Ni2Te (P-3m1, No. 164)
functional: LDA
average volume per atom: 16.1 Å³ per atom

hexagonal cerous oxide
functional: r2SCAN
average volume per atom: 15.8 Å³ per atom
experimental value: Ce2O3 (P321): volume = 15.80 Å³/atom (diffraction)

La3VO6 (Cmc21)
functional: r2SCAN+U
average volume per atom: 16.0 Å³ per atom

Hf3CdC2 (P63/mmc)
functional: r2SCAN
average volume per atom: 15.9 Å³ per atom

Rb8Li8Mg7RuO16 (Cm, No. 8)
functional: HSEsol
average volume per atom: 13.7 Å³ per atom

Sr2PdIn6 (P-3m1, No. 164)
functional: r2SCAN
average volume per atom: 26.3 Å³ per atom

CaV3O6 (Immm)
functional: r2SCAN
average volume per atom: 10.7 Å³ per atom

Hf6CN2 (P42/mnm, No. 136)
functional: r2SCAN
average volume per atom: 15.7 Å³ per atom

Ni6Si2B (P-62m, No. 189)
functional: r2SCAN
average volume per atom: 10.0 Å³ per atom
experimental value: volume = 10.38 Å³/atom (diffraction)

Ac2Ir3Ga5 (Ibam, No. 72)
functional: r2SCAN
average volume per atom: 19.9 Å³ per atom

Zn2PN3 (Cmc21, No. 36)
functional: r2SCAN+rVV10
average volume per atom: 10.4 Å³ per atom

BaSc2O4 (C2/c, No. 15)
functional: r2SCAN
average volume per atom: 14.0 Å³ per atom
experimental value: volume = 14.05 Å³/atom (diffraction)